formula & symmetry & method & result & lab value \\
\hline
colquiriite-type LiSrAlF$_{6}$ & - & DFT (PBE) & isotropic modulus of rigidity 29.5 GPa; polycrystalline elastic modulus E 75.8 GPa; Poisson's ratio (polycrystalline average) 0.283; c$_{11}$ 95.4 GPa; c$_{12}$ 35.1 GPa; c$_{13}$ 42.0 GPa & Young's modulus = 109 GPa (trigonal, 300 K) \\
NiAs-type PtPb & - & revPBE & lattice parameter a 4.419 Å; unit-cell parameter c 5.583 Å & a = 4.258, c = 5.467 Å (anti-NiAs type, 298 K) \\
Cr$_{7}$C$_{3}$ & Pnma & HSE06+D3 & lattice parameter a 4.728 Å; b lattice parameter 7.049 Å; unit-cell parameter c 12.587 Å & a = 4.526, b = 7.01, c = 12.142 Å (diffraction, on the paper's own axes) \\
Ru$_{3}$Sn$_{7}$ & Im$\bar{3}$m & HSEsol & ΔH$_{f}$ -0.3 eV atom⁻¹ & - \\